According to r2SCAN meta-GGA, a free-standing 2D crystal of SnSb2Te4 [R-3m] (2L) has a calculated band-gap energy of 0.55 eV.

According to GGA-PBE, SrCaSn2O6 [I-42m] has a calculated band-gap energy of 2.10 eV.

According to DFT-LDA, the (100) surface of Zr2Au [I4/mmm] (8.3 Å film) has a calculated band-gap energy of 0.00 eV.

At the DFT-LDA level, the Mo2Re (100) surface [Fmmm] (7.8 Å thick film) shows a calculated band-gap energy of 0.00 eV. As measured, bulk Mo2Re (phase not stated) has a band gap of 0 eV (a metal, no gap).

At the GGA-PBE level, the Au2AgPd (11-20) surface [P-6m2] (5.8 Å thick film) shows a calculated band-gap energy of 0.00 eV.

According to HSE06+D3(BJ), the trigonal Te (10-11) surface (14.8 Å thick film) has a calculated band-gap energy of 0.00 eV. Experiment gives bulk Te (P3121) a band gap of 0.33 eV (0 K).

At the PBE+D3(BJ) level, the SnGeO4 (100) surface [P-42_1m] (6.9 Å thick film) shows a calculated band-gap energy of 1.74 eV.

According to HSE06@PBE, a free-standing 2D crystal of 1T-HfSe2 (1-layer-thick film) has a calculated band-gap energy of 1.31 eV. As measured, bulk HfSe2 (P-3m1) has a band gap of 1.1 eV.

At the HSE06 hybrid DFT level, 3R-WS2 shows a calculated band-gap energy of 1.47 eV. In the lab, it shows an optical gap of 2.07 eV (3R).

At the PBE0@PBE level, a free-standing 2D crystal of WSSe [P-3m1] (4L) shows a calculated band-gap energy of 2.09 eV. Experimentally, WSSe (P3m1) has an optical gap of 1.9 eV (film, 1 layer, 0 K, photoluminescence).

At the HSE06@PBE level, Zn2SeTe [P3m1] shows a calculated band-gap energy of 1.36 eV. Experiment gives ZnSe0.5Te0.5 (alloy, F-43m) a band gap of 2.12 eV.

According to rVV10, rock-salt TiN [Fm-3m] has a calculated band-gap energy of 0.00 eV. Experiment gives it a band gap of 0 eV (rock-salt (B1), a metal, no gap).